Computed values

1. GaN6Sc5 [No. 12]: HSE06 calculated minimum direct band gap 1.497 eV
2. cadmium metastannate (CdSnO3) [No. 12], (001) biaxial strain, ε = -3%: HSE06@PBE calculated minimum direct band gap 2.090 eV; vs observed: unstrained CdSnO3 (Pnma): band gap = 3.0 eV (powder)
3. Ni9Sn2Sb [I4/mmm], +3% uniaxial strain along [100]: PBEsol (remark: doubtful: the average over energy may be far from the value at the Fermi level itself, and can even change the other way) N(E) within ~0.4 eV of E_F 0.883 states/eV per atom
4. GeSi9 [No. 119]: PBE ΔE_f 0.01 eV per atom
5. AlHO2, two-dimensional structure, in-plane uniaxial ε = +2.4%, ⊥ shortest lattice translation, other dimensions kept constant: PBEsol conduction band minimum below the vacuum level 1.41 eV
6. B3 beryllium monosulfide: HSE06@PBE calculated band gap E_g 4.07 eV; vs observed: band gap = 5.5 eV
7. zinc-blende copper monochloride, -2% strain applied along the [001] axis: PBEsol E_strained − E_unstrained 0.444 meV per atom, uniaxial stress (tension positive) -0.344 GPa
8. lanthanum(III) oxide (La2O3) [No. 191], P-62m before relaxation: MACE-MPA-0 (machine-learned potential) volume 22.9 Å³/atom; vs observed: La2O3 (Ia-3): volume = 18.62 Å³/atom (diffraction)
9. Sr4CuCoN4 [C2/m], +0.5% biaxial strain in the (001) plane: PET-MAD-S 1.6 (machine-learned potential) E_strained − E_unstrained 0.372 meV per atom, mean in-plane stress (negative in compression) 0.652 GPa
10. GeO8SiSn2 [No. 6], (001) biaxial strain, ε = +0.5%: r2SCAN+rVV10 average electron effective mass 0.23 m_e
11. GeSiW [No. 12], (010) biaxial strain, ε = +2.4%: r²SCAN N(E) within ~0.4 eV of E_F 0.190 states/eV per atom, E_strained − E_unstrained 22.67 meV per atom, mean in-plane stress (negative in compression) 10.22 GPa
12. NiSn2Zn [No. 164]: PBEsol density of states at the Fermi energy 0.384 states/eV per atom, average electron speed at the Fermi level 8.957 10⁵ m/s, modulus of rigidity (Hill average) 39.91 GPa, E_VRH 103.9 GPa, elastic stiffness constant C11 137.6 GPa, elastic stiffness constant C12 71.31 GPa